Relaxed structures from a DFT study of W on Ge's site in GeO2 (P42/mnm)

They can include metastable forms, forms that only their symmetry keeps from distorting, and reference structures, such as a clean host or a free molecule. Many lattices were held, and may come from another functional.

A supercell with the defect (23 Ge, 48 O and 1 W atoms, charge +1, net moment 1 μB), relaxed in r2SCAN:
72
Lattice="-8.8416 0 0 0 -8.8416 0 -4.4208 -4.4208 8.6625" pbc="T T T"
O -7.475 -7.475 0
O -3.048 -7.502 0
O -5.767 -5.767 0
O -1.339 -5.793 0
Ge -4.421 -4.421 0
Ge 0 -4.421 0
O -3.074 -3.074 0
O -7.503 -3.048 0
O -1.367 -1.366 0
O -5.793 -1.339 0
Ge -4.421 0 0
W 0 0 0
O -5.283 -7.98 1.44
O -7.98 -5.284 1.44
O -3.566 -5.276 1.435
O -5.276 -3.566 1.435
O -0.862 -3.558 1.44
O -3.558 -0.862 1.44
O -0.868 -7.973 1.515
Ge -6.601 -6.601 1.465
Ge -2.232 -6.61 1.453
Ge -6.61 -2.232 1.453
Ge -2.241 -2.241 1.465
O -7.974 -0.868 1.515
O -10.198 -10.197 2.885
O -5.766 -10.197 2.889
Ge -4.421 -8.842 2.891
O -7.486 -7.485 2.885
O -3.076 -7.487 2.889
O -10.196 -5.766 2.889
O -5.764 -5.764 2.895
Ge -8.842 -4.421 2.891
Ge -4.421 -4.42 2.874
O -7.486 -3.076 2.889
O -3.078 -3.078 2.895
Ge -8.842 -8.841 2.958
O -3.56 -9.702 4.331
O -5.281 -7.98 4.331
Ge -6.631 -6.631 4.331
Ge -2.21 -6.631 4.331
O -7.981 -5.282 4.331
O -3.559 -5.283 4.304
O -9.703 -3.56 4.331
O -5.284 -3.558 4.305
Ge -6.631 -2.21 4.331
Ge -2.21 -2.21 4.331
O -7.979 -9.704 4.358
O -9.704 -7.979 4.359
Ge -4.421 -4.421 5.704
O -10.185 -10.184 5.767
O -5.776 -10.186 5.774
Ge -8.841 -8.842 5.788
Ge -4.421 -8.841 5.772
O -7.499 -7.499 5.767
O -3.067 -7.496 5.774
O -10.187 -5.775 5.774
O -5.777 -5.777 5.777
Ge -8.842 -4.421 5.772
O -7.497 -3.066 5.774
O -3.065 -3.065 5.777
O -5.289 -12.394 7.147
O -12.394 -5.289 7.147
O -9.705 -12.401 7.223
Ge -11.022 -11.021 7.197
Ge -6.653 -11.03 7.209
O -12.401 -9.704 7.222
O -7.987 -9.697 7.227
O -9.697 -7.987 7.227
O -5.282 -7.978 7.223
Ge -11.031 -6.653 7.209
Ge -6.662 -6.662 7.197
O -7.979 -5.282 7.222

A supercell with the defect (63 Ge, 128 O and 1 W atoms, charge +1, net moment 1 μB), relaxed in r2SCAN:
192
Lattice="-8.8416 -8.8416 0 8.8416 -8.8416 0 0 -8.8416 11.55" pbc="T T T"
O -1.338 -14.638 0
Ge 0.002 -13.261 0
O -3.072 -11.914 0
O 1.356 -11.918 0
O -5.797 -10.179 0
O -1.354 -10.196 0
O 3.076 -10.198 0
Ge -4.42 -8.839 0
Ge 0 -8.842 0
Ge 4.42 -8.844 0
O -7.476 -7.476 0
O -3.076 -7.486 0
O 1.354 -7.487 0
O 5.797 -7.504 0
O -5.769 -5.769 0
O -1.356 -5.765 0
O 3.072 -5.77 0
Ge -4.421 -4.421 0
Ge -0.002 -4.422 0
Ge 4.421 -4.421 0
O -3.072 -3.073 0
O 1.338 -3.045 0
O -1.365 -1.365 0
W 0 0 0
O -3.566 -14.117 1.443
O 0.859 -14.136 1.442
O -5.276 -12.408 1.443
O -0.86 -12.414 1.442
O 3.564 -12.406 1.445
Ge -2.211 -11.053 1.442
Ge 2.212 -11.054 1.443
O -3.572 -9.701 1.442
O 0.861 -9.702 1.437
O 5.295 -9.701 1.442
O -5.295 -7.982 1.442
O -0.86 -7.981 1.437
O 3.572 -7.982 1.442
Ge -2.212 -6.63 1.443
Ge 2.211 -6.63 1.442
O -3.564 -5.278 1.445
O 0.86 -5.269 1.442
O -0.859 -3.547 1.442
O -0.867 -16.816 1.519
Ge -2.234 -15.449 1.457
Ge 2.242 -15.441 1.471
Ge -6.607 -11.076 1.457
Ge 6.6 -11.084 1.471
O -7.975 -9.709 1.519
O -3.073 -16.328 2.895
O 1.354 -16.329 2.894
O -1.356 -14.61 2.895
O 3.075 -14.608 2.905
Ge -4.421 -13.262 2.896
Ge 0 -13.263 2.891
Ge 4.421 -13.263 2.893
O -7.486 -11.915 2.895
O -3.072 -11.913 2.883
O 1.355 -11.917 2.882
O 5.766 -11.917 2.905
O -5.768 -10.197 2.895
O -1.354 -10.195 2.879
O 3.075 -10.196 2.883
O 7.487 -10.196 2.894
Ge -4.421 -8.842 2.891
Ge 0 -8.842 2.873
Ge 4.421 -8.841 2.891
O -3.075 -7.487 2.883
O 1.354 -7.488 2.879
O -1.355 -5.766 2.883
O 3.072 -5.77 2.883
Ge 0 -4.421 2.891
Ge 0 -17.683 2.97
O 3.558 -16.826 4.333
Ge -2.216 -15.467 4.343
Ge 2.208 -15.476 4.347
O -3.563 -14.12 4.334
O 0.857 -14.126 4.333
O 5.279 -14.121 4.332
O -5.279 -12.404 4.334
O -0.858 -12.403 4.33
O 3.562 -12.404 4.332
O 7.984 -12.399 4.333
Ge -6.626 -11.057 4.343
Ge -2.212 -11.053 4.324
Ge 2.213 -11.055 4.326
Ge 6.634 -11.049 4.347
O -3.562 -9.7 4.33
O 0.861 -9.703 4.311
O 5.284 -9.699 4.333
O -0.861 -7.98 4.311
O 3.561 -7.983 4.33
Ge -2.213 -6.629 4.326
Ge 2.211 -6.63 4.324
O 0.858 -5.28 4.33
O 0.863 -18.546 4.371
O -0.863 -16.82 4.371
Ge 0 -8.842 5.738
O -1.35 -19.033 5.788
Ge 0 -17.683 5.812
O -3.072 -16.33 5.781
O 1.35 -16.333 5.788
O -5.772 -14.614 5.77
O -1.354 -14.611 5.782
O 3.069 -14.614 5.78
Ge -4.421 -13.262 5.777
Ge 0 -13.262 5.775
Ge 4.421 -13.262 5.772
O -7.488 -11.914 5.781
O -3.069 -11.911 5.77
O 1.354 -11.914 5.768
O 5.772 -11.911 5.78
O -5.769 -10.195 5.782
O -1.35 -10.192 5.762
O 3.072 -10.195 5.769
Ge -4.421 -8.842 5.775
Ge 4.421 -8.842 5.775
O -3.072 -7.488 5.768
O 1.35 -7.491 5.762
O -1.354 -5.769 5.769
Ge 0 -4.421 5.775
O -0.858 -21.245 7.22
Ge -2.211 -19.895 7.226
Ge 2.213 -19.896 7.224
O -3.561 -18.541 7.22
O 0.861 -18.545 7.239
O -5.284 -16.826 7.217
O -0.861 -16.822 7.239
O 3.562 -16.825 7.22
Ge -6.634 -15.475 7.203
Ge -2.213 -15.47 7.224
Ge 2.212 -15.472 7.226
Ge 6.626 -15.467 7.207
O -7.984 -14.126 7.217
O -3.562 -14.121 7.218
O 0.858 -14.122 7.22
O 5.279 -14.12 7.216
O -5.279 -12.404 7.218
O -0.857 -12.399 7.217
O 3.563 -12.405 7.216
Ge 2.216 -11.058 7.207
Ge -2.208 -11.049 7.203
O -3.558 -9.699 7.217
O 0.863 -9.704 7.179
O -0.863 -7.979 7.179
O -5.766 -14.608 8.645
O -3.075 -11.917 8.645
Ge 0 -8.842 8.58
Ge 0 -22.104 8.659
O -3.072 -20.755 8.667
O 1.355 -20.759 8.667
O -1.354 -19.037 8.671
O 3.075 -19.038 8.668
Ge -4.421 -17.683 8.659
Ge 0 -17.683 8.677
Ge 4.421 -17.683 8.659
O -7.487 -16.329 8.656
O -3.075 -16.329 8.668
O 1.354 -16.33 8.671
O 5.768 -16.328 8.655
O -1.355 -14.608 8.668
O 3.072 -14.611 8.667
O 7.486 -14.61 8.655
Ge -4.421 -13.262 8.657
Ge 0 -13.262 8.659
Ge 4.421 -13.262 8.654
O 1.356 -11.915 8.655
O -1.354 -10.196 8.656
O 3.073 -10.197 8.655
O 7.975 -16.816 10.031
O 0.867 -9.709 10.031
O 0.859 -22.978 10.108
O -0.86 -21.255 10.108
O 3.564 -21.247 10.105
Ge -2.211 -19.894 10.108
Ge 2.212 -19.895 10.107
O -3.572 -18.543 10.108
O 0.86 -18.544 10.113
O 5.295 -18.543 10.108
O -5.295 -16.823 10.108
O -0.861 -16.822 10.113
O 3.572 -16.823 10.108
Ge -2.212 -15.471 10.107
Ge 2.211 -15.472 10.108
Ge -6.6 -15.441 10.079
Ge 6.607 -15.449 10.093
O -3.564 -14.119 10.105
O 0.86 -14.111 10.108
O 5.275 -14.117 10.107
O -0.859 -12.388 10.108
O 3.566 -12.408 10.107
Ge -2.242 -11.084 10.079
Ge 2.234 -11.076 10.093

A supercell with the defect (23 Ge, 48 O and 1 W atoms, charge +1, net moment 1 μB), relaxed in HSE06:
72
Lattice="-8.834 0 0 0 -8.834 0 -4.417 -4.417 8.6365" pbc="T T T"
O -7.471 -7.471 0
O -3.045 -7.494 0
O -5.765 -5.765 0
O -1.34 -5.789 0
Ge -4.417 -4.417 0
Ge 0 -4.417 0
O -3.069 -3.069 0
O -7.494 -3.045 0
O -1.363 -1.363 0
O -5.789 -1.34 0
Ge -4.417 0 0
W 0 0 0
O -5.278 -7.974 1.436
Ge -2.23 -6.604 1.449
O -7.974 -5.278 1.436
O -3.564 -5.27 1.431
O -5.27 -3.564 1.431
O -0.86 -3.556 1.436
Ge -6.604 -2.23 1.449
O -3.556 -0.86 1.436
O -0.866 -7.968 1.509
Ge -6.595 -6.595 1.461
Ge -2.239 -2.239 1.461
O -7.968 -0.866 1.509
O -10.19 -10.19 2.877
O -5.762 -10.19 2.88
Ge -8.834 -8.834 2.948
Ge -4.417 -8.834 2.882
O -7.478 -7.478 2.877
O -3.072 -7.479 2.88
O -10.189 -5.762 2.88
O -5.76 -5.76 2.886
Ge -8.834 -4.417 2.882
Ge -4.417 -4.417 2.866
O -7.478 -3.072 2.88
O -3.074 -3.074 2.886
O -7.974 -9.694 4.344
O -3.558 -9.692 4.318
O -9.694 -7.974 4.344
O -5.275 -7.975 4.318
Ge -6.626 -6.626 4.318
Ge -2.209 -6.626 4.318
O -7.976 -5.276 4.318
O -3.557 -5.277 4.292
O -9.693 -3.559 4.318
O -5.277 -3.556 4.293
Ge -6.626 -2.209 4.318
Ge -2.209 -2.209 4.318
Ge -4.417 -4.417 5.688
O -10.177 -10.177 5.75
O -5.773 -10.179 5.756
Ge -8.834 -8.834 5.77
Ge -4.417 -8.834 5.754
O -7.491 -7.491 5.75
O -3.062 -7.489 5.756
O -10.179 -5.772 5.756
O -5.773 -5.773 5.759
Ge -8.834 -4.417 5.754
O -7.489 -3.061 5.756
O -3.061 -3.061 5.759
O -5.283 -12.385 7.127
O -12.385 -5.283 7.127
O -9.695 -12.391 7.201
Ge -11.012 -11.012 7.175
Ge -6.648 -11.021 7.188
O -12.391 -9.695 7.201
O -7.981 -9.687 7.206
O -9.687 -7.981 7.206
O -5.277 -7.973 7.201
Ge -6.656 -6.656 7.175
Ge -11.021 -6.648 7.188
O -7.973 -5.277 7.2

A supercell with the defect (23 Ge, 48 O and 1 W atoms, charge +1, net moment 1 μB), relaxed in PBEsol:
72
Lattice="-8.8986 0 0 0 -8.8986 0 -4.4493 -4.4493 8.7285" pbc="T T T"
O -7.526 -7.526 0
O -3.068 -7.549 0
O -5.807 -5.807 0
O -1.35 -5.83 0
Ge -4.449 -4.449 0
Ge 0 -4.449 0
O -7.549 -3.068 0
O -3.092 -3.092 0
O -1.372 -1.372 0
O -5.83 -1.35 0
Ge -4.449 0 0
W 0 0 0
O -3.59 -5.308 1.446
O -5.308 -3.59 1.446
O -5.317 -8.034 1.451
O -0.869 -8.03 1.511
Ge -2.246 -6.653 1.463
Ge -6.644 -6.644 1.475
O -8.034 -5.318 1.451
O -0.865 -3.582 1.451
Ge -2.254 -2.254 1.475
Ge -6.653 -2.246 1.463
O -8.031 -0.868 1.511
O -3.581 -0.865 1.451
O -10.265 -10.264 2.906
O -5.806 -10.263 2.91
Ge -4.449 -8.899 2.913
O -7.533 -7.532 2.906
O -3.092 -7.536 2.91
O -10.261 -5.807 2.91
O -5.802 -5.803 2.917
Ge -8.898 -4.45 2.913
Ge -4.45 -4.449 2.896
O -7.534 -3.093 2.91
O -3.096 -3.096 2.917
Ge -8.899 -8.898 2.98
O -3.583 -5.316 4.336
O -5.316 -3.582 4.337
O -8.031 -9.766 4.392
O -3.584 -9.763 4.364
O -9.765 -8.032 4.393
O -5.313 -8.033 4.364
Ge -6.674 -6.674 4.364
Ge -2.225 -6.674 4.364
O -8.034 -5.315 4.364
O -9.764 -3.585 4.364
Ge -6.674 -2.225 4.364
Ge -2.225 -2.225 4.364
Ge -4.449 -4.45 5.749
O -10.252 -10.252 5.812
O -5.813 -10.255 5.819
Ge -8.898 -8.899 5.833
Ge -4.449 -8.898 5.816
O -7.546 -7.545 5.812
O -3.087 -7.541 5.818
O -10.256 -5.812 5.818
O -5.815 -5.816 5.822
Ge -8.899 -4.449 5.816
O -7.542 -3.085 5.819
O -3.083 -3.084 5.822
O -5.317 -12.48 7.218
O -12.479 -5.318 7.218
O -9.767 -12.483 7.278
Ge -11.094 -11.094 7.254
Ge -6.695 -11.102 7.266
O -12.483 -9.766 7.278
O -8.039 -9.758 7.283
O -9.758 -8.04 7.282
O -5.314 -8.03 7.278
Ge -11.102 -6.695 7.266
Ge -6.704 -6.704 7.254
O -8.031 -5.314 7.278
